| formula | symmetry | case | functional | remark | result | measured |
|---|---|---|---|---|---|---|
| single Mo adatom on the Ru_0.75Bi_0.25 top layer of Ru(0001) | - | - | DFT (PBEsol) | the same calculation in r2SCAN+rVV10 missed its lab check on metal adatoms; the adatom is metastable, as it's lower once it enters or rearranges the surface; the clean slab's structure differs between functionals; the added element's arrangement is assumed | E_ad, free-atom reference (negative for exothermic adsorption) -5.559 eV | - |
| (10-10)-plane 180° domain wall of wz-Al0.917La0.083N | - | IDB*-type inversion domain wall (zigzag), one random occupation of a 216-site cell | PBEsol on r²SCAN+rVV10 geometries | not checked against measurements | E_DW 160 mJ/m²; average activation energy per unit wall area for moving a flat domain wall by one step 510 mJ/m² | - |
| gas-phase reaction YFCl2 → YCl2 + F | - | - | a collision-limit estimate on CCSD(T)//PBE0-D3(BJ) | not checked against measurements | log10 of the upper limit to the high-pressure-limit rate constant (s⁻¹) at 200 °C -55.8; log10 of the upper limit to the high-pressure-limit rate constant (s⁻¹) at 300 °C -43.1; log10 of the upper limit to the high-pressure-limit rate constant (s⁻¹) at 400 °C -34.2 | - |
| the reaction 5 PtSi(s) + Pt(acac)2(g) → 3 Pt2Si(s) + 2 SiO2(s) + 13/2 C(s) + 7/2 CH4(g) | - | acac: acetylacetonate | RPBE//rev-vdW-DF2 | this method missed its lab check, putting depositions too far uphill | ΔE_rxn (electronic) -11.57 eV; reaction free energy ΔG(T = 200 °C, p_i = 1 bar for each gas) -12.60 eV; reaction free energy ΔG(T = 300 °C, p_i = 1 bar for each gas) -12.78 eV; reaction free energy ΔG(T = 400 °C, p_i = 1 bar for each gas) -12.94 eV | - |
| amorphous phase of In-Ga-Zn-O with 1:3:6 cation stoichiometry | - | O atom (bonded to 1 In and 3 Zn; 3.13 Å from the defect) at an O vacancy holding two H (charge 0; as two H on metals; the missing O was bonded to 1 In, 1 Ga and 1 Zn; nearest metals Ga at 2.2 Å, Zn at 2.2 Å, In at 2.3 Å, Zn at 3.3 Å and Zn at 3.5 Å) | LAK on r²SCAN geometries | such values missed their lab check; a learned potential made the glass | ¹⁷O quadrupole coupling C_Q (eQV_zz/h) -1.91 MHz | - |
| the reaction Mo(HI)(NH)* → Mo(NH)* + HI* on Mo/N-terminated β-Mo2N(001) | - | - | harmonic transition-state theory on r²SCAN+rVV10//rev-vdW-DF2 | the same calculation in rev-vdW-DF2 missed its lab check on barriers | log10 k_f(200 °C) in s⁻¹ 8.5; log10 k_f(300 °C) in s⁻¹ 9.3; log10 k_f(400 °C) in s⁻¹ 9.8 | - |
| the intermediate in the aqueous cleavage of the Si-C bond of Si(NH2)3-CH2SiH3 (a cluster model of SiCN) by OH⁻ | - | 3 further explicit waters, etchant at 1 mol/L, associative path; at this point: adduct | B3LYP-D4/C-PCM | - | Si(central)–C(leaving) bond length 1.918 Å; new-bond length d(Si–O) 1.826 Å; ∠(new ligand–central atom–leaving group) 93 degrees | - |
| wurtzite AlN | P63mc | vanadium (V, which isn't a vacancy) on Al's site | DD-RSH-CAM | this method missed its lab check on levels | 0–0 transition energy for electron capture starting from charge state +1 4.01 eV; structural relaxation energy after a defect of charge +1 captures an electron 0.95 eV; average phonon energy for electron capture in charge state +1 97 meV; lower bound on the Huang–Rhys factor S for electron capture in charge state +1 9.7; classical electron capture barrier for charge state +1 2.47 eV; photoluminescence peak energy for radiative recombination of a conduction-band electron with the defect in charge state +1 3.06 eV | - |
| Ir | Fm-3m | free-standing 0.65 nm diameter [100] nanowire, longitudinal transport at 300 K, 9 atoms per period | PBEsol + non-self-consistent spin-orbit coupling on rescaled r²SCAN geometries | not checked against measurements; functionals differ widely on its moments; its moments gain little, and may vanish with more k-points | ballistic-limit conductance (chemical potential shift Δμ = -0.2 eV) 4.57 G₀; ballistic-limit conductance (chemical potential shift Δμ = -0.1 eV) 5.27 G₀; ballistic-limit conductance (chemical potential shift Δμ = +0.1 eV) 5.13 G₀; ballistic-limit conductance (chemical potential shift Δμ = +0.2 eV) 4.84 G₀ | - |
| polar orthorhombic Hf0.5Zr0.5O2 (space group 29) with cation-site Sr at 3.12% and compensating O vacancies on 1.56% of the O sublattice | - | (001) layer biaxially strained by -3%, one Zr16Hf15SrO63 quasirandom cell, no configurational averaging | r2SCAN meta-GGA | not checked against measurements | orientationally averaged static dielectric constant, clamped cell 21.7; ε_zz^S (static, z along the film normal) 24.5; mean optical dielectric constant 4.85; static relative permittivity ε_r along the long axis a at constant strain 18.8; strain-clamped static dielectric constant ε_bb 21.7; clamped static relative permittivity along the polar axis c 24.5 | - |
| an isolated pair of neutral Cr and Ir atoms | - | lowest electronic state found, the interaction energy over the bare nuclei's repulsion | scalar-relativistic r²SCAN | not checked against measurements | screening function at an interatomic distance of 0.7 Å 0.0184; screening function at an interatomic distance of 0.8 Å 0.0119; screening function at an interatomic distance of 0.9 Å 0.00775 | - |
| wurtzite ZnO | P6_3mc | C-on-Zn substitution, 1E20 defects/cm3 of charge +2, C relaxes away from the ideal site, phonon scattering by carriers not included | HSE06 (partly with r²SCAN force constants) + T-matrix and Boltzmann transport | the same calculation in r2SCAN missed its lab check on dopants that give free carriers; the defect's scattering is probably a little low; the longest shear waves are probably too slow; rough, as an atom is too loosely held to be harmonic | mean phonon relaxation rate due to defect scattering at 0.5 THz 0.47 ns⁻¹; mean phonon relaxation rate due to defect scattering at 1 THz 20 ns⁻¹ | - |
| substitutional nitrogen impurity (N_O) in an amorphous oxide of In and Ga in the atomic ratio 1:5 | - | O site, originally CN = 3 with r(O–Ga) = 1.80, 1.85, 1.95 Å | DD-PBE0 | a learned potential made the glass; not checked against measurements, and a related check on crystals missed; a single hole may be bound too weakly; one site in one model | effective U parameter (correlation energy) 1.20 eV | - |
| B2 ScCu | Pm-3m | - | r2SCAN meta-GGA | - | a 3.2369 Å | a = 3.256 Å (diffraction) |
| rutile GeO2 | P4_2/mnm | Cu-on-Ge substitution, charge -1, spin 1, about D2h symmetry, nucleus: O with 3 Ge at 1.87 to 1.91 Å, 4.43 Å from the atom with the most spin, mean of 8 alike | HSE06 hybrid DFT | - | ¹⁷O Fermi contact term -0.83 MHz; ¹⁷O anisotropic hfi parameter (A∥ − a)/2 -0.65 MHz; electric quadrupole interaction constant eQV_zz/h of O-17 8.14 MHz; quadrupole asymmetry parameter 0.12; site spin magnetisation (Voronoi-cell integration) 0.006 electrons; p-projected spin magnetization within the atom's PAW sphere 0.005 electrons | - |
| pristine (100) surface of TiN | - | full inhibitor layer of butylphosphonic acid (bound by BuPO3H2 → PC4H10O3* + ½ H2), lateral cell area 1.78 nm², 5.6 molecules per square nanometre | rev-vdW-DF2//r²SCAN+rVV10 | r2SCAN+rVV10 missed its lab check on layers' densities and losses; its electronic state is in doubt | mean ΔE_rxn per molecule -3.11 eV; reaction energy of putting back the most weakly held molecule -3.02 eV | - |